ordered Cd0.2Hg0.8S0.4Se0.6 (space group No. 44) was studied in HSE12s+SOC, where its calculated smallest direct gap equals 0.330 eV.
Within HSE06, RbAsCl3F (space group No. 1) (under biaxial strain of -4.5% in the (001) plane, other dimensions fixed) is found to have a calculated smallest direct gap of 4.730 eV.
VRuAs (space group No. 216) was studied in vdW-DF-cx, where its calculated smallest direct gap equals 1.182 eV.
MgZnO2 (space group P4/mmm) (+0.5% uniaxial strain along [110]) was studied in GW (G0W0@r2SCAN), where its calculated smallest direct gap equals 5.011 eV. When MgZnO2 (alloy, P63mc) is measured, the band gap is 4.5 eV (film).